| crystal | symmetry | case | method | remark | result | experiment |
|---|---|---|---|---|---|---|
| orthorhombic ZnSb | Pbca | - | HSE06 hybrid DFT | - | lattice constant a 6.214 Å; lattice constant b 7.783 Å; lattice constant c 8.169 Å | a = 6.162 Å (orthorhombic ZnSb, single crystal, 9 K, single-crystal XRD, on the paper's own axes) |
| Tl2SnS3 | C2/m | - | optB86b-vdW | - | formation energy -0.4 eV per atom | - |
| RbPSe6 | Pca21 | - | r2SCAN meta-GGA | - | volume 31 Å³ per atom | volume = 28.92 Å³/atom (293 K, diffraction) |
| A15 Mo3Al | Pm-3n | - | vdW-DF2 | - | volume 16 Å³ per atom | - |
| pyrite-type RhSe2 | Pa-3 | - | B3LYP | - | calculated band gap 0.0 eV | RhSe2 (phase not stated): optical gap = 0.6 eV (300 K, direct) |
| rock-salt potassium fluoride | - | on the r2SCAN structure | r²SCAN0 | - | calculated band gap 9.4 eV | optical gap = 9.8 eV (lowest absorption peak) |
| B2 thallous chloride | - | - | r²SCAN+D3 | D3 may have made this false | TO phonon at Γ 54.9 cm⁻¹ | zone-centre TO phonon = 63.02 cm⁻¹ (CsCl type) |
| chalcopyrite-type zinc germanium diphosphide | - | - | revPBE | - | formation energy -0.2 eV per atom | formation enthalpy = -96.7 kJ/mol |
| alpha-trimagnesium diantimonide | - | - | r²SCAN+rVV10 | - | volume 26 Å³ per atom | volume = 26.18 Å³/atom (diffraction) |
| CaZn2 | Imma, no. 74 | - | BLYP | - | elastic constant C33 37.1 GPa; elastic constant C44 18.9 GPa; elastic constant C66 14.9 GPa | - |
| LaFe4Sb12 | Im-3, no. 204 | - | revPBE+D3 | - | longitudinal speed of sound 4.77 km/s; transverse speed of sound 2.80 km/s; Debye temperature 329 K | longitudinal speed of sound = 4.6 km/s (skutterudite, 298 K, 99% dense), transverse speed of sound = 2.71 km/s (skutterudite, 298 K, 99% dense), Debye temperature = 315 K (skutterudite, 298 K, from elastic constants, 99% dense) |
| LiBaB9O15 | R-3c, no. 167 | - | MS2 | - | formation energy -2.6 eV per atom | - |